DFT (PBEsol) gives V2ZrC (space group Cmcm, No. 63) ((010)-plane biaxial strain: -1.2%) a mean density of states in a window of roughly ±0.2 eV centred on EF of 0.741 states/eV per atom, a strain energy of 4.826 meV/atom and an avg. in-plane stress (+ = tension) of -5.071 GPa. HSE06+D3 predicts that CS2 (space group Pbcn) (remark: doubtful) has an effective mass of electrons of 1.52 m_e. DFT (r2SCAN) predicts that In3AlN3Sb (space group Pm) has a ρ of 5.764 g/cm^3, a nearest-neighbor distance averaged over all atoms of 2.110 Å, a unit-cell parameter a of 5.473 Å, a unit-cell parameter b of 3.427 Å, a c of 8.221 Å and an angle between the a and c axes of the conventional cell of 90.63 °. r2SCAN+D3(BJ) gives TaWSSe3 (space group P-3m1) (at 2 GPa) a volumetric strain of -3.826 %. DFT (r2SCAN) gives Ni8Al (space group I4/mmm) (on the lattice of Cr8Al) a mean density of states in a window of roughly ±0.2 eV centred on EF of 1.211 states/eV per atom, an electron spin polarization in an energy window around EF of -63.47 % and a highest spin magnetic moment among all atomic sites of 0.575 μB. rSCAN predicts that Al5InN5Sb (space group P3m1, No. 156) (remark: doubtful: it includes the strain energy of another functional's geometry) has a formation energy per atom of -1.3 eV/atom. DFT (r2SCAN) predicts that Ga2Al4Au3La3 (space group Cm, No. 8) has an atomic volume of 23 Å^3/atom. rVV10 gives B2 CdCa (space group Pm-3m, No. 221) (remark: doubtful: it includes the strain energy of another functional's geometry) a formation energy per atom of -0.4 eV/atom. HSEsol gives GaCo6Cu5 (space group Cmmm, No. 65) (remark: doubtful: it relaxed to a cell whose proportions differ from the given one's by over 8%) a computed band-gap energy of 0.0 eV. DFT (r2SCAN) gives Ti2TaS2Se4 (space group Cm, No. 8) (in the unit cell of TaSn2S2Se4) a magnetic moment per atom of 0.1 μ_B/atom. r2SCAN+D3(BJ) predicts that C2Cl4N3P (space group Cmcm) (at 1 GPa) (remark: doubtful) has an effective mass of electrons of 3.51 m_e. hybrid DFT (HSE06) gives Heusler SnCo2Mn a magnetic moment per atom of 1.5 μ_B/atom. Experimentally, it has a saturation moment per atom of 1.27 μB. hybrid DFT (HSE06) gives InAu (space group P2_1/m, No. 11) a computed band-gap energy of 0.0 eV. Measurements on InAu (phase not stated) find a band gap of 0 eV (a metal, no gap). AM05 gives Li4SiGeS6 (space group P1, No. 1) (remark: doubtful) a directionally averaged hole effective mass (harmonic mean) of 1.967 m_e. vdW-DF-cx predicts that Bi2ScBa7O2 (space group I4/mmm, No. 139) (in the unit cell of Ba7GaBi2O2) has a mean density of states in a window of roughly ±0.4 eV centred on EF of 0.866 states/eV per atom. PBEsol+D3 predicts that C18H16S2 (space group P21/c) (at 3 GPa) has an effective mass of electrons of 2.27 m_e. r2SCAN+D3(BJ) gives C18H4Cl4As4S4 (space group P-1, No. 2) (under an applied pressure of 1 GPa) an atomic volume of 15 Å^3/atom. Stillinger-Weber (force field) predicts that HgCd6S3Te4 (space group R3m, No. 160) has a B0 of 48 GPa. SevenNet-0 (machine-learned potential) gives Ni2Co3Fe (space group Cmmm, No. 65) a B0 of 143 GPa. MACE-MPA-0 (machine-learned potential) predicts that Mg4Ge3Se5Te2 (space group R3m, No. 160) ((0001)-plane biaxial strain: -1%) has a strain energy of 1.430 meV/atom and an avg. in-plane stress (+ = tension) of -0.985 GPa. DFT (PBEsol) predicts that Al8N2P4SbAs (space group Amm2, No. 38) (-2.25% axial strain along [001] at fixed cross-section) has a mean density of states in a window of roughly ±0.4 eV centred on EF of 0.075 states/eV per atom, a strain energy of 3.467 meV/atom and a uniaxial stress (tension positive) of -2.636 GPa. r2SCAN+D3(BJ) predicts that Sc4Se3Te3 (space group R-3m) (+1.5% biaxial strain in the (0001) plane) has a computed band-gap energy of 0.8 eV. DFT (LDA) predicts that Nb3Ga2 (space group P4/mbm) (on the lattice of Hf3Ga2) has a mean density of states in a window of roughly ±0.2 eV centred on EF of 0.458 states/eV per atom. DFT (r2SCAN) predicts that MgCuSe2 (space group Cmc2_1, No. 36) has a mean density of states in a window of roughly ±0.2 eV centred on EF of 0.457 states/eV per atom. DFT (r2SCAN) predicts that SrMg2Sb2O8 (space group R-3) (+1.5% biaxial strain in the (0001) plane) has an atomic volume of 13 Å^3/atom. HSE06@PBE gives ordered GeS0.5Se0.5 (space group Pmn2_1, No. 31) ((010)-plane biaxial strain: +0.8%) a computed Eg^dir of 1.731 eV. As measured, unstrained GeS0.5Se0.5 (alloy, Pnma) has a smallest direct gap of 1.38 eV (polarised absorption and photoreflectance). PBEsol+DMFT gives MoCu6O8 (space group Pm-3, No. 200) a computed band-gap energy of 1.6 eV. DFT (r2SCAN) predicts that MgCd3SSe3 (space group P3m1, No. 156) has a formation energy per atom of -1.0 eV/atom. CHGNet 0.3.0 (machine-learned potential) predicts that MoHfTi2C4 (space group C2/m, No. 12) ((001)-plane biaxial strain: -0.75%) has a strain energy of 1.317 meV/atom and an avg. in-plane stress (+ = tension) of -2.606 GPa. rVV10 gives 2H-TaS2 ((0001)-plane biaxial strain: -0.5%) an atomic volume of 20 Å^3/atom. In the lab, unstrained TaS2 (P63/mmc) shows a volume of 19.18 Å³/atom (diffraction). hybrid DFT (HSE06) gives TlRh2Nb2Sb (space group I-42d, No. 122) a B0 of 174 GPa. SevenNet-0+D3(BJ) (machine-learned potential) gives P4SO7 (space group P-1) a formation energy per atom of -1.6 eV/atom.